DFT results

[DFT (r2SCAN)] Pt7AsS13 (P2/m): heat of formation = -0.44 eV per atom
[DFT (r2SCAN)] Ba₄Bi₂Cd₂O₁₀(O₂) (Cm), (010) surface: surface formation energy = 0.85 J/m²
[r²SCAN+rVV10] copper iodide CuI (C2/m), (100) surface: surface formation energy = 0.12 J/m²
[DFT (PBEsol)] hexagonal TiB₂: square-wire resistivity ρ (w = 8 nm, T = 300 K) = 31.1 micro-ohm cm
[hybrid DFT (HSE06)] In7As3Te6 (F222): heat of formation = -0.40 eV per atom
[hybrid DFT (HSE06)] BaCa2P2 (P-3m1): calculated minimum vertical gap between the valence and conduction bands = 2.25 eV, calculated band-gap energy (incl. SOC) = 2.16 eV
[r²SCAN+U] barium copper oxide BaCu₆O₄ (I4₁22), temperature: 300: phonon thermal conductivity κ_ph in the direction where it is highest, from the Boltzmann equation with r2SCAN+U at 300 K = 1.48 W/m-K, directionally averaged isotopically pure lattice thermal conductivity κ_lat at 300 K from the Boltzmann transport equation with r²SCAN+U = 1.13 W/m-K, relative weight of four-phonon processes in the scattering of heat-conducting phonons at 300 K (r2SCAN+U Boltzmann transport) = 18.4 %, mean free path at which the normalized cumulative κ_ph reaches 0.5 at 300 K in r²SCAN+U BTE calculations = 10.8 nm, r2SCAN+U phonon thermal conductivity in the a direction at 300 K from Boltzmann transport theory = 0.95 W/m-K, r2SCAN+U phonon thermal conductivity in the b direction at 300 K from the Boltzmann transport equation = 0.95 W/m-K
[DFT (r2SCAN)] V-Re-Mn compound V₂ReMn (P4/mmm): bulk modulus K = 154 GPa
[r²SCAN+rVV10] In2Al3Sb5 (C2221): ρ_calc = 4.89 g/cm3, decomposition energy (negative if stable) = 2 meV per atom, cohesion energy = 3.27 eV per atom
[DFT (r2SCAN)] Heusler LuNi₂Sn (Fm-3m): volume per atom = 16.0 Å³/atom; vs experiment: volume = 15.97 Å³/atom (diffraction)
[r²SCAN+U] columbite-type NiNb₂O₆ (remark: the magnetic order is undecided): magnetic moment = 0.22 μ_B/atom
[r²SCAN+U] NiPtO4 (P4122): calculated minimum vertical gap between the valence and conduction bands = 1.43 eV, calculated band-gap energy (incl. SOC) = 1.27 eV
[DFT (r2SCAN)] antifluorite Rh₂P, wavelength: 248, thickness: 10: minimum plasma energy over polarizations = 6.85 eV, middle principal plasma frequency normalised by the highest = 1, reflectance at 248 nm = 45 %, localised surface plasmon Q factor (−ε_1/ε_2) for 248 nm light = 0.00, L* value = 76, a* = 3
[DFT (r2SCAN)] strontium lanthanum copper oxide Sr₂LaCu₃O₆ (Cmcm): heat of formation = -2.05 eV per atom
[r²SCANh] InAl2As3 (Cmc21): calculated minimum vertical gap between the valence and conduction bands = 2.26 eV, ρ_calc = 4.47 g/cm3
[DFT (r2SCAN)] Cu₃Ag₃Sn₄Si₆P₁₂ (R3m): volume per atom = 19.1 Å³/atom
[rev-vdW-DF2] ScInSb₂B₃N₃Te₆ (P3): magnetic moment = 0.00 μ_B/atom
[a learned potential, harmonic, on a structure that the potential relaxed and DFT didn't] Pr3HfAs2F7 (P63cm): minimum optical mode frequency at Γ from a machine-learning force field (MLFF, imaginary modes negative) = 19 cm⁻¹, highest Γ-point phonon frequency without LO-TO splitting (machine-learning potential) = 454 cm⁻¹, lowest cell-doubling zone-boundary phonon frequency (MLIP, imaginary modes shown as negative) = 15 cm⁻¹, wavenumber of the largest imaginary mode from a machine-learned force field (written as negative, 0 if absent) = 0 cm⁻¹, maximum phonon frequency (machine-learning potential) = 464 cm⁻¹, average vibrational frequency calculated with a machine-learned force field = 220 cm⁻¹
[r²SCAN+U] lithium copper oxide LiCuO₂ (Fd-3m): calculated minimum vertical gap between the valence and conduction bands = 1.43 eV
[DFT (r2SCAN)] Ag2Ni3Mn3FePd(AsO4)2(PO4)4 (C2): highest magnetic moment on any atom = 4.21 μ_B, volume magnetization μ_0M = 0.00 T, FM stabilisation energy against the most favourable competing order = -18 meV per magnetic atom
[r²SCAN+rVV10] CsHg2Cl5 (P21/m): heat of formation = -1.26 eV per atom
[DFT (r2SCAN)] Sc3S4 (Cmmm): volume per atom = 19.9 Å³/atom
[DFT (r2SCAN)] TlPb₆NiSbSi₆O₂₁ (R-3): volume per atom = 14.9 Å³/atom
[DFT (r2SCAN)] SnP (R-3m): ρ_calc = 5.35 g/cm3, cohesion energy = 3.30 eV per atom, density of states at the Fermi level = 0.422 per eV per atom; vs experiment: SnP (hexagonal): density = 4.98 g/cm³ (298 K)
[DFT (r2SCAN)] rhodium beryllium silicide Rh₄BeSi₂ (Pnma): heat of formation = -0.81 eV per atom
[r²SCAN+U] copper titanium tantalum oxide Cu₃Ti₂Ta₂O₁₂ (Pn-3): highest magnetic moment on any atom = 0.70 μ_B, volume magnetization μ_0M = 0.00 T, FM stabilisation energy against the most favourable competing order = -4 meV per magnetic atom
[DFT (r2SCAN)] hafnium indium phosphide Hf₂InP (P6₃/mmc): magnetic moment = 0.00 μ_B/atom
[r²SCAN+rVV10] Ba₂SbBr (Fd-3m): bulk modulus K = 24 GPa
[BEEF-vdW] ScPtAl (Cmcm): magnetic moment = 0.00 μ_B/atom
[DFT (r2SCAN)] NiMn5N5 (C2/m): calculated energy band gap = 0.00 eV
[DFT (r2SCAN)] Ag-Bi compound Ag₄Bi₃ (Immm): middle principal plasma frequency normalised by the highest = 0.81, solar absorptance of a flat surface = 32 %, visible light transmittance of a film 10 nm thick = 20 %, localised surface plasmon Q factor (−ε_1/ε_2) for 633 nm light = 0.51, reflectance at 633 nm = 67 %, reflectance contrast between polarisations at 633 nm = 13 points
[hybrid DFT (HSE06)] TbNbO4 (I41/amd) (remark: 4f levels left out): calculated energy band gap = 5.70 eV